* KIn(TeO3)2 (Pnma): LAK unit cell dimension a 13.568 angstrom, b lattice parameter 5.877 angstrom, lattice constant c 8.406 angstrom; vs experiment: a = 13.304, b = 5.834, c = 8.251 Å (298 K, diffraction, on the paper's own axes)
* Magnéli phase V5O9 (P-1): rev-vdW-DF2 unit cell dimension a 5.469 angstrom, b lattice parameter 7.012 angstrom, lattice constant c 8.358 angstrom, angle between the b and c axes 69.22 °, beta 75.22 °, lattice angle γ 70.87 °; vs experiment: a = 5.47 Å (four-circle X-ray diffraction, on the paper's own axes)
* iodine(I) chloride (ICl) (P2<sub>1</sub>/c): GGA-PBE (remark: it relaxed far from the starting structure) unit cell dimension a 12.322 angstrom, b lattice parameter 5.791 angstrom, lattice constant c 11.910 angstrom, beta 110.43 °
* bismuth tellurium chloride (BiTeCl) (P6<sub>3</sub>mc): vdW-DF-cx unit cell dimension a 4.230 angstrom, lattice constant c 12.590 angstrom; vs experiment: a = 4.245, c = 12.399 Å (hexagonal layered low-pressure phase, single crystal, single-crystal XRD)
* EuZn<sub>2</sub>P<sub>2</sub> (P-3m1): GGA-PBEsol unit cell dimension a 4.019 angstrom, lattice constant c 6.723 angstrom; vs experiment: a = 4.078, c = 6.983 Å (15 K, powder XRD)
* Cs<sub>2</sub>AgVS<sub>4</sub> (Fddd): HSEsol unit cell dimension a 5.775 angstrom, b lattice parameter 13.966 angstrom, lattice constant c 24.031 angstrom; vs experiment: a = 5.846, b = 13.943, c = 24.241 Å (on the paper's own axes)
* rutile titanium(IV) oxide: vdW-DF3-opt2 unit cell dimension a 4.608 angstrom, lattice constant c 2.953 angstrom; vs experiment: a = 4.58, c = 2.95 Å (rutile)
* chalcopyrite CdGeAs2 (I-42d): HSEsol unit cell dimension a 5.914 angstrom, lattice constant c 11.223 angstrom; vs experiment: a = 5.943 Å
* C15 NbCo<sub>2</sub> (Fd-3m): PBE+D3 unit cell dimension a 6.660 angstrom; vs experiment: a = 6.758 Å (C15 Cu2Mg type)
* TaPt<sub>3</sub> (P2<sub>1</sub>/m): optB88-vdW unit cell dimension a 4.932 angstrom, b lattice parameter 5.605 angstrom, lattice constant c 9.397 angstrom, beta 100.61 °
* LaAgSb2 (P4/nmm): vdW-DF2 unit cell dimension a 4.598 angstrom, lattice constant c 11.361 angstrom; vs experiment: a = 4.39, c = 10.84 Å (tetragonal high-temperature phase)
* Ag<sub>7</sub>PbP<sub>3</sub>S<sub>12</sub> (P2<sub>1</sub>/c): PBE+D3 unit cell dimension a 10.729 angstrom, b lattice parameter 9.730 angstrom, lattice constant c 21.049 angstrom, beta 118.92 °
* cubic RbBH4 (F-43m): AM05 unit cell dimension a 7.005 angstrom
* Y<sub>5</sub>Sn<sub>3</sub> (P6<sub>3</sub>/mcm): B3LYP unit cell dimension a 9.006 angstrom, lattice constant c 6.676 angstrom; vs experiment: a = 8.902, c = 6.536 Å (precipitate in Ti alloy)
* aluminium (Al): revPBE unit cell dimension a 4.060 angstrom; vs experiment: a = 4.05 Å
* cubic lutetium dihydride: vdW-DF2 unit cell dimension a 5.111 angstrom; vs experiment: a = 5.033 Å (cubic fluorite-type, powder)